Computed values

Within WC, Pt3Ge2 (Cmcm, orthorhombic) is found to have a density of states within about 0.4 eV of the Fermi level of 0.386 states/eV per atom.

Within r2SCAN, AgNa3O (Pm-3m, cubic) is found to have an electron effective mass of 0.23 m_e.

Within PBE, Ga2InSb3(100) (Imm2, orthorhombic) (8.8 Å film) is found to have an electron affinity of 3.69 eV.

Within PBEsol, RbAuBr3 (C2/m) (remark: doubtful) is found to have a mean distance from Br to its nearest neighbour of 2.464 Å.

Within PBEsol, an O_N center (next to 1 Hf and 5 Zr) in ordered Hf0.5Zr0.5N (P4/nmm, tetragonal) (1 in 16) is found to have a lattice constant a of 3.198 Å, a lattice constant c of 9.048 Å, a mean distance from the doped site to its 6 nearest neighbours of 2.319 Å and a change in volume per atom of 0.036 %.

Within PBE, ZrBrCl(100) (P4/nmm, tetragonal) (7.0 Å film) is found to have a calculated band gap of 0.00 eV.

A Cd_Ga center in Al2GaN3 (P3m1, trigonal) (1 in 4) was studied in PET-OMat-S (machine-learned potential), where its substitution energy equals 3.73 eV.

Ga9InAl2N12 (Cm, monoclinic) was studied in rev-vdW-DF2 (remark: doubtful: it includes the strain energy of another functional's geometry), where its energy of mixing from InGa3N4 and AlGa3N4 in the Cm structure equals -9.121 meV/atom.

tetragonal BaO2(110) (10.7 Å film) was studied in HSE06@PBE, where its ionization potential equals 4.44 eV.

Within SevenNet-l3i5+D3(BJ) (machine-learned potential), ordered CdBr1.5Cl0.5 (Fmm2, orthorhombic) is found to have a volume of 32.4 Å³/atom.

TiWO4(100) (Pmma, orthorhombic) (7.9 Å film) was studied in optB86b-vdW+U, where its calculated band gap equals 0.00 eV.

A Ca_Na center (13-fold site) in BaNa2Si4 (Ima2, orthorhombic) (1 in 8) was studied in PBE, where its lattice constant a equals 9.555 Å, its lattice constant b equals 18.06 Å, its lattice constant c equals 8.504 Å, its mean distance from the doped site to its 13 nearest neighbours equals 3.559 Å and its change in volume per atom equals -1.113 %.

Within HSE06@PBE, a two-dimensional crystal of BiSbI6 (P312, trigonal) (3 layers) is found to have a calculated smallest direct gap of 2.636 eV.

A Cu_i^0 center in Nb3NaK2O9 (P3m1, trigonal) (30-atom cell, from the pure elements) was studied in PBE, where its formation energy equals 2.96 eV.

Within r2SCAN, InCl(100) (Cmcm, orthorhombic) (4.3 Å film) is found to have an ionization potential of 5.76 eV.

A V_Hf^0 center in anatase HfO2 (I4_1/amd, tetragonal) (30-atom cell) was studied in PBEsol, where its net spin moment of the cell equals 4 μB and its largest spin moment on one atom equals 0.516 μB.

Al2InPAs2 (Cm, monoclinic) was studied in PBE+D4 (remark: doubtful), where its electron effective mass equals 0.35 m_e.

ordered Sn0.375Si0.375Ge0.25 (Cm, monoclinic) was studied in PBEsol, where its density of states within about 0.4 eV of the Fermi level equals 0.167 states/eV per atom.

BAlNP(11-20) (R3m, rhombohedral) (4.7 Å film) was studied in WC, where its electron affinity equals 4.72 eV.

Within PBE, zinc blende InP(110) (F-43m, cubic) (12.6 Å film) is found to have an electron affinity of 4.18 eV. In the lab, the (110) surface of InP (F-43m) shows an electron affinity of 4.4 eV ((110) face, derived from the photoelectric threshold).

Within revPBE, NiCoW2(110) (Pmmm, orthorhombic) (10.9 Å film) is found to have a density of states within about 0.2 eV of the Fermi level of 0.935 states/eV per atom.

Within rev-vdW-DF2, CdGe2I6 (P-3m1, trigonal) is found to have a lattice constant a of 4.245 Å and a lattice constant c of 20.70 Å.

The (010) surface of InAlPAs (Cc) (4.1 Å film) was studied in RPBE, where its ionization potential equals 5.33 eV.

An O_i^0 center in ordered Hf0.5Zr0.5O2 (Cmmm, orthorhombic) (24-atom cell, from the pure elements) was studied in PBE (remark: doubtful: it includes the strain energy of another functional's geometry), where its formation energy equals 1.51 eV.